| Formula | Space group | System | Theory | Result | measured |
|---|---|---|---|---|---|
| CaYS2 | P63/mmc, no. 194 | substitutional Sr on the Ca site, 1 in 8 | HISS | density of states within about 0.4 eV of the Fermi energy 0.298 states/eV per atom | - |
| Sb2SeTe2 | P-1, no. 2 | - | HISS+SOC | computed minimum direct band gap 0.170 eV | Sb2SeTe2 (alloy, R-3m): band gap = 0.24 eV (300 K, infrared transmission) |
| Y3Cu3Al2In | Amm2 | - | PET-OMat-S (machine-learned potential) | GH 43.29 GPa; Young's modulus (Voigt–Reuss–Hill average) 109.6 GPa; largest normal-mode wavenumber at the simulation cell's Brillouin-zone center 253.6 cm-1; ΔH_mix relative to YCuIn (P-62m) and YCuAl (P-62m) 3.551 meV per atom; Poisson's ratio (Hill) 0.265; longitudinal wave speed cL in a polycrystal 4.822 km/s | - |
| FeZn2 | I4/mmm, no. 139 | (110) slab, 7.3 Å film | r2SCAN | work function Φ 4.33 eV | - |